DFT results

* Sb3AsTe3 [R3m]: HSE06 computed Eg 0.05 eV
* Mg2ZnS3 [Cc]: r2SCAN+rVV10 computed Eg 3.58 eV
* D03 trimanganese silicide: r2SCAN computed Eg 0.00 eV [measured: band gap = 0 eV (a metal, no gap)]
* Ca2ZnP2 [Cmc21]: DD-RSH-CAM with spin-orbit coupling computed Eg 1.86 eV
* Nd2BC [C2/m]: vdW-DF3-opt2 (remark: 4f levels left out) computed Eg 0.00 eV
* AgZnGaTe3 [Cm]: QSGW computed Eg 1.44 eV
* BaBi2O6 [P-31m], start: r²SCAN: GW (G₀W₀@r2SCAN) computed Eg 3.17 eV [measured: optical gap = 2.6 eV (diffuse reflectance)]
* Y2FeSbO7 [Imma]: HSE06 computed Eg 3.39 eV
* AgSc7Hf16N16 [Fmmm]: r2SCAN computed Eg 0.00 eV
* PbZn15Ge16O48 [R3]: r2SCANh computed Eg 2.44 eV
* silver indium tungstate [P2/c]: HSE06 computed Eg 3.43 eV [measured: AgInW2O8 (P2/c): band gap = 3.12 eV (nanostructure, UV-vis diffuse reflectance)]
* Bi3OsTa12O36 [Cm]: HSE06 computed Eg 2.72 eV
* InSn16(BF4)7F28 [Cm]: HSE06 computed Eg 4.67 eV
* KGdZnTe3 [Cmcm]: r2SCAN computed Eg 1.84 eV
* ZnGaPS [P3m1]: r2SCAN computed Eg 1.63 eV
* InSbSe [Pm]: HSE06 with spin-orbit coupling computed Eg 1.29 eV